| compound | symmetry | case | functional | remark | result | observed |
|---|---|---|---|---|---|---|
| CuPdV₂ | P4/mmm, no. 123 | strained +4.5% in shear between [001] and [110] | r2SCAN | - | calculated bandgap energy 0.00 eV | - |
| IrSn4 | Ccce | - | vdW-DF2 | - | density of states N(E) averaged over approximately EF ± 0.2 eV 0.390 states/eV per atom | - |
| Ag₃CoNi₄ | P4mm, no. 99 | (100) biaxial strain, ε = -1.5% | MACE-MPA-0 (machine-learned potential) | - | total energy per atom referenced to zero strain 3.289 meV atom⁻¹; direction-averaged in-plane stress σip (positive for tension) -2.662 GPa | - |
| VPt3 | P63/mmc | no spin | PBEsol+SOC | - | density of states N(E) averaged over approximately EF ± 0.2 eV 1.123 states/eV per atom | - |
| AuBSe₂ | I-42d, no. 122 | - | PBEsol | - | 50th-percentile optical transition energy 3.501 eV | - |
| MgS₂Zn | R3m, no. 160 | - | evGW@r2SCAN | - | calculated bandgap energy 4.53 eV | - |
| MnRh5Cu2 | I4/mmm | +0.8% biaxial strain in the (100) plane | HSEsol | - | magnetic moment per atom 0.40 μB per atom | - |
| Hg₃MgSe₄ | Pmm2, no. 25 | - | PBEsol | - | calculated bandgap energy 0.00 eV | - |
| MgB2O4 | I4/m | - | LDA | - | electron effective mass 0.64 mₑ | - |
| AlMn | Pm-3m, no. 221 | parallel (FM) spin order | r2SCAN | - | density of states N(E) averaged over approximately EF ± 0.4 eV 0.513 states/eV per atom; spin polarization near the Fermi level -37.78 %; maximum local spin moment 3.253 μ_B | AlMn (τ, P4/mmm): ordered moment 1.94 μB (for Mn) |
| GaGeNi₆ | P4/mmm, no. 123 | - | HSE06 | - | calculated bandgap energy 0.00 eV | - |
| HgS₄Zn₃ | P3m1, no. 156 | (0001) biaxial strain, ε = +1% | TASK | - | calculated Eg^dir 2.084 eV | - |
| I₃SbZn₃ | Pm, no. 6 | - | LDA | doubtful: it includes the strain energy of another functional's geometry | E_form -0.52 eV/atom | - |
| AsBa₂H | P4/nmm, no. 129 | - | HSE06 | - | E_form -1.01 eV/atom | - |
| NiSe₃Sn | C2/m, no. 12 | - | HSE06 | - | calculated bandgap energy 1.48 eV | - |
| C₂H₁₂Ga₂N₂ | P2₁/c, no. 14 | strained +2.25% in shear between [001] and [010] | HSE06+D3 | - | average nearest-neighbor distance 1.229 Å; shortest Ga–neighbor distance in the first coordination shell 1.568 Å; distance from gallium to the furthest atom in its first coordination sphere 1.584 Å | - |
| CCl3F3Si | C2/m | at 1.5 GPa | PET-MAD-S 1.6+D3(BJ) (machine-learned potential) | - | volume 18.3 A^3/atom | CCl3F3Si (C2/m) at ambient pressure: volume 21.24 Å³/atom (diffraction) |
| AgPd₅ | C2/m, no. 12 | (001) biaxial strain, ε = +1% | PET-OMat-S (machine-learned potential) | - | total energy per atom referenced to zero strain 2.369 meV atom⁻¹; direction-averaged in-plane stress σip (positive for tension) 2.328 GPa | - |
| ScTa2In4 | I4/mmm | - | HSE06 | - | density of states N(E) averaged over approximately EF ± 0.2 eV 0.339 states/eV per atom | - |
| double perovskite CoNbO₆Sr₂ | Fm-3m, no. 225 | - | PET-OMAD-S (machine-learned potential) | - | volume 11.5 A^3/atom | - |
| AlCoLiNb | F-43m, no. 216 | - | r2SCAN | - | E_form -0.33 eV/atom | - |
| CN₄NbZr₄ | R3m, no. 160 | - | PBEsol | doubtful: the k-mesh, or the interpolation on it, may be too coarse | density of states N(E) averaged over approximately EF ± 0.2 eV 0.319 states/eV per atom | - |
| LaRbS₂ | R-3m, no. 166 | - | MS2 | - | hole conductivity effective mass (directional harmonic mean) 0.822 mₑ | - |
| Ba₂Br₆Sr | P-62m, no. 189 | - | vdW-DF3-opt2 | - | lowest q = 0 optical phonon frequency ν_opt (minus sign if imaginary) 52.28 cm-1 | - |